First-principles data

1. Pb2TeS (No. 123): PET-OMAD-S (machine-learned potential) cell volume per atom 30.0 A^3/atom
2. Si3GeSn2 (No. 44), +3% [010] uniaxial strain: GFN1-xTB (tight binding) cell volume per atom 25.8 A^3/atom
3. B11 AgTi: DFT (PBEsol) cell volume per atom 16.6 A^3/atom; vs expt.: AgTi (P4/mmm): volume = 17.17 Å³/atom (diffraction)
4. IrSi (No. 198): PET-MAD-S 1.6 (machine-learned potential) cell volume per atom 13.3 A^3/atom; vs expt.: IrSi (Pnma): volume = 13.99 Å³/atom (diffraction)
5. HgLiC12 (No. 191): SevenNet-0 (machine-learned potential) cell volume per atom 14.4 A^3/atom
6. PdFe (No. 187): DFT (PBEsol) cell volume per atom 13.2 A^3/atom
7. orthorhombic CaCl2 (No. 58), biaxially strained by +2% in the (100) plane: DFT (PBEsol) cell volume per atom 27.6 A^3/atom; vs expt.: unstrained CaCl2 (Pnnm): volume = 28.09 Å³/atom (diffraction)
8. Hf3N2O3 (No. 63), under 6 GPa: DFT (PBE) cell volume per atom 13.8 A^3/atom